DFT results

wurtzite InP (P6_3mc) by B3LYP → calculated VBM–CBM gap 1.67 eV; vs measured: InP (P63mc): band gap = 1.42 eV (nanostructure, 300 K, photoluminescence)
Cs2NiRhS4 (P2/c), 2 + 2 superlattice by HISS → net magnetization 0.12 Bohr magnetons per atom
Hf-Ti-In compound Hf2Ti2In (Pmmm), (1,1) superlattice by r²SCAN → density of states N(E) averaged over approximately EF ± 0.4 eV 1.081 states/eV per atom
Co-Pt-Cu compound CoPtCu (C2/m) by BEEF-vdW → net magnetization 0.64 Bohr magnetons per atom